Simulation summary

[HSE06] Zn2TaN3 (Cmc21): calculated E_gap = 3.61 eV [observed: Zn2TaN3 (alloy, P63mc): band gap = 2.4 eV (film, UV-Vis absorption)]
[r²SCAN] triclinic Mn4Rh3Ga2 (P-1): K0 = 136 GPa
[r2SCAN+rVV10] BiSiTe3 (R-3): net magnetization = 0.00 μ_B/atom
[r²SCAN] CrB-type tantalum monoboride: D_calc = 14.18 g cm⁻³, formation energy with respect to competing phases = -69 meV/atom, E_coh = 7.96 eV atom⁻¹, density of states at the Fermi level = 0.20 per eV per atom [observed: density = 14.28 g/cm³]
[r2SCAN, against HSE06's band edges] monoclinic Cu2CdSnSe2S2 (C2), H_i defect: H⁺ interstitial formation energy at the valence band edge = 0.89 eV
[PBE0] monoclinic Ca3La2Ag3IrF18 (Pm): V/N = 14.2 Å^3/atom
[r²SCAN] orthorhombic BaGd2ZnO5 (Pnma) (remark: the magnetic order is undecided): net magnetization = 0.00 μ_B/atom
[r2SCAN+rVV10] tetragonal barium tritelluride (P-42_1m): V/N = 35.0 Å^3/atom
[GGA-PBEsol] orthorhombic La2Pd4Al3 (Cmce), (1 3 0) surface plane: vacuum work function = 3.49 eV
[r2SCAN+rVV10] triclinic (NO2)8Rh(AsF6)7F6 (P-1): K0 = 21 GPa
[r2SCAN+U] LiMn2F7 (C2/c): V/N = 11.4 Å^3/atom
[DD-r2SCANH with spin-orbit coupling] orthorhombic LaSi3N5 (P2_12_12_1): minimum direct energy gap less the fundamental gap with the dielectric-dependent hybrid DD-r²SCANH = 0.07 eV
[r²SCAN] orthorhombic FeCoGe4 (Cmmm): net magnetization = 0.17 μ_B/atom
[r2SCAN+rVV10] hexagonal BaSn3O4 (P-62c): surface energy of the most stable facet and termination = 0.56 J/m^2
[HSE06] cubic Ba2HfTiO6 (Fm-3m): V/N = 13.5 Å^3/atom
[r²SCAN] hexagonal LiIr (P-6m2): formation energy per atom = -0.25 eV atom⁻¹